Simulation summary

ordered Hg$_{0.25}$Zn$_{0.75}$S [P$\bar{4}$m2], biaxial ε$_{∥}$ = +2.4%, (001) plane by Stillinger-Weber (force field) -> softest optical mode frequency at q = 0 (negative if unstable) 50.09 1/cm
WTeMo2O12 [P4], -0.75% biaxial strain in the (100) plane by DFT (r2SCAN) -> E$_{strained}$ − E$_{unstrained}$ 1.486 meV/atom, average in-plane stress (tensile positive) -2.440 GPa
SrCu$_{2}$As$_{2}$ [P$\bar{3}$m1], biaxial ε$_{∥}$ = +2.4%, (0001) plane by optB88-vdW -> density of states N(E) averaged over approximately E$_{F}$ ± 0.2 eV 0.725 states/eV per atom
SnSi2GeO8 [C2], +3.6% uniaxial strain along [010], other dimensions held by DFT (PBEsol) -> E$_{strained}$ − E$_{unstrained}$ 1.859 meV/atom, uniaxial stress (tension positive) 1.106 GPa
tetragonal NbHfSr2O6 [I4/m, tetragonal] by DFT-LDA -> volumetric mass density 7.008 g cm⁻³, avg. NN distance r$_{NN}$ 2.126 angstrom, unit-cell parameter a 5.629 angstrom, cell length c 8.116 angstrom, Nb-site bond length averaged over the 6 nearest neighbours 2.004 angstrom
ordered W$_{0.5}$Mo$_{0.5}$ [Cmmm] by DFT (PBE) -> density of states N(E) averaged over approximately E$_{F}$ ± 0.2 eV 0.547 states/eV per atom, mean Fermi velocity ⟨v$_{F}$⟩ 7.615 10⁵ m/s
ordered Mg$_{0.75}$Zn$_{0.25}$O [Pm$\bar{3}$m] by revPBE+U+D3(BJ)-ATM -> calculated E$_{g}$ 2.9 eV
PbTiN$_{2}$ [R$\bar{3}$m] by DFT (PBE) -> calculated E$_{g}$ 0.0 eV
ordered In$_{0.5}$Ga$_{0.5}$P [P3m1] by DFT (PBE) -> average electron effective mass 0.07 m0; vs experiment: In0.5Ga0.5P (alloy, F-43m): electron mass 0.092 m_e (film, optically detected cyclotron resonance)
ordered PbZr$_{0.5}$Ti$_{0.5}$O$_{3}$ [Pmm2] by DFT (PBE) -> calculated E$_{g}$ (direct) 2.382 eV
Sc2Ge2Te5 [P-3m1] by HSEsol -> calculated E$_{g}$ (direct) 1.062 eV
NiCu [P-6m2] by vdW-DF-C09 (remark: doubtful: it includes the strain energy of another functional's geometry) -> energy relative to the CuPt-type phase 14.44 meV/atom
ScAl$_{3}$O$_{6}$ [Cm] by optB86b-vdW (remark: doubtful: it includes the strain energy of another functional's geometry) -> formation energy -3.3 eV atom⁻¹
Li$_{2}$BiNbO$_{6}$ [Amm2], uniaxial [010] strain of +3%, laterally clamped by LAK -> harmonic average of the effective mass of holes over crystal directions 3.081 m0
ordered Sc$_{0.5}$Al$_{0.5}$N [C2/m], biaxial ε$_{∥}$ = +2%, (001) plane by DFT (PBEsol) -> ε(0) 53
B1 LiCl by DFT (PBEsol) -> volume 16 Å³ per atom; vs experiment: volume 17.00 Å³/atom (diffraction)
AlB$_{7}$P$_{8}$ [Pmm2], P = 2 GPa by r²SCAN+D3(BJ) -> maximum distance from B to its first-shell neighbors 1.910 angstrom, volume change -6.497 %
HfSe2, sheet, -0.8% biaxial strain in its plane by DFT (PBE) -> ionization energy 5.7 eV
HfV$_{3}$O$_{8}$ [Pm] by PBE0 -> largest local spin magnetic moment μ$_{spin}$ 0.792 Bohr magnetons
ordered Hf$_{0.5}$Zr$_{0.5}$WCr [Imm2], uniaxial [010] strain of +0.8% by DFT (PBEsol) -> unit-cell parameter a 5.097 angstrom, b lattice parameter 5.311 angstrom, cell length c 7.223 angstrom, volumetric mass density 12.59 g cm⁻³, avg. NN distance r$_{NN}$ 2.700 angstrom, minimum first-shell distance around W 2.577 angstrom
WC-type TaAs by optB88-vdW -> softest optical mode frequency at q = 0 (negative if unstable) 231.7 1/cm
ZrTi$_{2}$V$_{2}$N$_{5}$ [Immm], biaxial ε$_{∥}$ = +1%, (001) plane by GFN1-xTB (tight binding) -> E$_{strained}$ − E$_{unstrained}$ 2.812 meV/atom, average in-plane stress (tensile positive) 4.392 GPa
TmCd [Pm$\bar{3}$m], using the TmZn cell parameters by DFT (PBEsol) (remark: doubtful) -> density of states N(E) averaged over approximately E$_{F}$ ± 0.2 eV 3.786 states/eV per atom
ScBN$_{2}$ [Pmma] by rVV10 (remark: without LO-TO splitting) -> highest Γ-point phonon frequency 1182 1/cm
ordered In$_{0.25}$Al$_{0.75}$P$_{0.5}$As$_{0.5}$ [Pmm2], uniaxial [100] strain of -1.6% by DFT (PBE) -> volume 23 Å³ per atom
InGaPSb [P3m1] by PET-OMAD-S+D3(BJ) (machine-learned potential) (remark: without LO-TO splitting) -> highest Γ-point phonon frequency 337 1/cm
ZrTaC$_{2}$ [R$\bar{3}$m] by DFT (r2SCAN) -> density of states N(E) averaged over approximately E$_{F}$ ± 0.2 eV 0.270 states/eV per atom, mean Fermi velocity ⟨v$_{F}$⟩ 7.696 10⁵ m/s
TiTa [Cmmm] by PBEsol+SOC -> density of states N(E) averaged over approximately E$_{F}$ ± 0.2 eV 1.587 states/eV per atom, mean Fermi velocity ⟨v$_{F}$⟩ 3.669 10⁵ m/s
ordered ZnSe$_{0.2}$Te$_{0.8}$ [Imm2] by DFT (r2SCAN) -> unit-cell parameter a 4.264 angstrom, b lattice parameter 21.32 angstrom, cell length c 6.011 angstrom, volumetric mass density 5.570 g cm⁻³, avg. NN distance r$_{NN}$ 2.573 angstrom, minimum first-shell distance around Zn 2.471 angstrom
NiSi$_{2}$ [Fm$\bar{3}$m] by DFT (PBE) -> density of states N(E) averaged over approximately E$_{F}$ ± 0.2 eV 0.295 states/eV per atom, mean Fermi velocity ⟨v$_{F}$⟩ 6.611 10⁵ m/s
La$_{5}$Pb$_{3}$ [P6$_{3}$/mcm] by DFT (PBE) -> density of states N(E) averaged over approximately E$_{F}$ ± 0.4 eV 1.083 states/eV per atom
Cd$_{2}$HgS$_{2}$Se [P3m1] by PBE+D3(BJ) -> volume 27 Å³ per atom